SnCuSc3Se7 in #173 by HSE06 → computed smallest direct gap 1.718 eV
Zn3CdSe4 in #115 by SCAN+rVV10 → computed smallest direct gap 1.467 eV [experiment: Zn3CdSe4 (alloy, F-43m): band gap = 2.46 eV (film, 15 K, photoluminescence)]
ZnP2 in #33, under an applied pressure of 10 GPa by M05-2X → computed smallest direct gap 4.585 eV [experiment: ZnP2 (P43212) at ambient pressure: smallest direct gap = 2.46 eV (at an unstated temperature)]
TiSeS4 in P2/m, -2.4% biaxial strain in the (100) plane by HSE06+D3 → computed smallest direct gap 1.177 eV, median energy of the optical transitions 3.534 eV, energy relative to the unstrained cell 14.45 meV/atom, mean in-plane stress, positive in tension -4.596 GPa
Cu2CaSiS3Se in Cm by r²SCAN → computed smallest direct gap 2.102 eV
NbSCl2 in #5 by HSE06+D3 → computed smallest direct gap 1.829 eV
Ag2KPCl6 in #146, +3% isotropic strain within the (0001) plane by rSCAN → computed smallest direct gap 2.941 eV
Ca2Cs4Cl4IBr3 in #38, uniaxial strain ∥ [010]: +1% by r²SCAN → computed smallest direct gap 5.055 eV
NaHCl2 in Pnnm, +1.5% uniaxial strain along [010] by GW (G0W0@PBEsol) → computed smallest direct gap 8.264 eV
WY6O12 in #148 by HSE06 → computed smallest direct gap 4.723 eV
LuOH in #216 by HSEsol → computed smallest direct gap 5.464 eV, hole mass (harmonic mean over directions) 1.395 m_e
C4H10N2O4 in #19, under an applied pressure of 4 GPa by rVV10 → computed smallest direct gap 4.783 eV [experiment: C4H10N2O4 (P212121) at ambient pressure: optical gap = 5.1 eV (single crystal, UV-vis absorbance and diffuse reflectance edge)]